Simulation summary

With HSE06, we obtain for Zr$_{3}$TiBi$_{2}$P$_{2}$ (P3m1, trigonal) an energy of formation of -1.1 eV/atom.
Calculations on Y$_{2}$Pd$_{2}$CdHgGe$_{4}$ (C222, orthorhombic) with PBEsol yield an energy of formation of -0.6 eV/atom.
Calculations on V$_{5}$RuGa$_{2}$ (P-4m2, tetragonal) with BEEF-vdW yield an energy of formation of -0.3 eV/atom.
Calculations on TiZrTaSe$_{6}$ (P3m1, trigonal) with r²SCAN+rVV10 yield an energy of formation of -1.2 eV/atom.
With WC, we obtain for platinum diantimonide (Fm-3m, cubic) an energy of formation of -0.3 eV/atom. As measured, PtSb2 (Pa-3) has a formation enthalpy of -159.6 kJ/mol, or -0.5514 eV/atom (powder, high-temperature direct synthesis calorimetry).
Calculations on Cs$_{4}$H$_{4}$TeS$_{3}$ (Cm, monoclinic) with MS1 (remark: doubtful: it includes the strain energy of another functional's geometry) yield an energy of formation of -0.7 eV/atom.
Calculations on Rb$_{2}$NaAgTiS$_{4}$ (C222, orthorhombic) with LAK yield an energy of formation of -1.4 eV/atom.
Calculations on GeSi10C (P3m1) with AM05 yield an energy of formation of 0.2 eV/atom.
Calculations on Mo$_{2}$GeSi$_{3}$ (P4/nmm, tetragonal) with r²SCAN yield an energy of formation of -0.4 eV/atom.
With TM, we obtain for WMoSi4C6 (P3m1) an energy of formation of 0.1 eV/atom.
Calculations on Ti$_{4}$ZnCoN$_{2}$ (Amm2, orthorhombic) with SevenNet-l3i5 (machine-learned potential) yield an energy of formation of -1.0 eV/atom.
Calculations on Pt$_{3}$In (Cmmm, orthorhombic) with r²SCAN+SOC yield an energy of formation of -0.3 eV/atom.